First-principles data

CuP₄S₃I (#2)
functional: r2SCAN+rVV10 with independent particles and HSE06's gap
high-frequency dielectric constant ε∞ in the independent-particle approximation: 6.09
Abbe no.: 10.0
spread in the absorption edge across light polarizations: 0.13 eV
maximum theoretical power conversion efficiency (PCE) of a solar absorber layer 500 nm thick: 5.4 %
optical absorption coefficient α at 589 nm: 0.00 per μm

PbBi₆O₄(PO₄)₄ (#2)
functional: r2SCAN+rVV10
V/N: 14 A^3/atom
expt.: volume 13.91 Å³/atom (293 K, diffraction)

Ag6O (P-3m1)
functional: r2SCAN+rVV10
heat of formation: 0.0 eV per atom

ordered Na₀.₅Li₀.₅SiC₂ (#156)
functional: G0W0 with the Wannier-Mott model (from r2SCAN)
remark: with the binding by the Wannier-Mott model
calculated G0W0+BSE optical gap: 2.69 eV

AuBiAs₆P₈ (#62)
functional: r2SCAN
density ρ: 4.70 g/cc
energy above the lowest-energy combination of other phases: 18 meV atom⁻¹
cohesive energy (E_coh): 3.15 eV per atom

MoSe₂O₇ (#5)
functional: r2SCAN+rVV10
net magnetization: 0.0 μB per atom

Cs₃CdI₄Cl (#140)
functional: r2SCAN+rVV10
net magnetization: 0.0 μB per atom

LiOH·H₂O (#12)
functional: r2SCAN+D4
heat of formation: -1.4 eV per atom
expt.: formation enthalpy -1.3643 eV/atom (single crystal, 298 K)

LiSrP (#194)
functional: r2SCAN+rVV10
mean refractive index change per unit pressure: 3.66 10⁻³ per GPa
max. stress optical coefficient (SOC): 7.81 per TPa
largest longitudinal-mode acousto-optic figure of merit: 2.23 10⁻¹⁵ s³/kg
Brillouin figure (n⁷p²/ρv)_max: 142 10⁻⁹ m² s/kg

ScOI (#59)
functional: r2SCAN
net magnetization: 0.0 μB per atom

CuHS (P21)
functional: r2SCAN+D4
V/N: 14 A^3/atom

GaSbO3 (Pnma), temperature: 300
functional: Boltzmann equation in PET-MAD, on a structure that the potential relaxed and DFT didn't
average κL at 300 K (MLIP, BTE): 3.11 W/(m K)
phonon thermal conductivity in the direction of highest conductivity at 300 K from Boltzmann transport calculations with an ML potential: 3.57 W/(m K)
Boltzmann-transport lattice thermal conductivity κl along the poorest-conducting direction at 300 K from a machine-learned force field: 2.67 W/(m K)
κL,max/κL,min at 300 K (MLIP, BTE): 1.34
mean phonon thermal conductivity κph at 300 K for isotopically pure material (Boltzmann transport, machine-learned force field): 3.11 W/(m K)
mean relative phonon linewidth at 300 K (BTE, machine-learning potential): 4.7 %

PdH (Fm-3m)
functional: r2SCAN
density ρ: 10.34 g/cc
cohesive energy (E_coh): 3.28 eV per atom
DOS(EF): 0.22 per eV per atom
expt.: cohesive energy 3.29 eV per atom

CaCd₂In (#123)
functional: PBEsol
density ρ: 6.59 g/cc
DOS(EF): 0.53 per eV per atom

Ba₇Mg₂₆P₇ (#123)
functional: PBEsol
net magnetization: 0.0 μB per atom

LaPd₂Bi₂ (#129)
functional: r2SCAN
highest zone-centre vibrational wavenumber excluding the longitudinal-optical (LO) shift: 175 cm^-1
wavenumber of the softest optical phonon: -39 cm^-1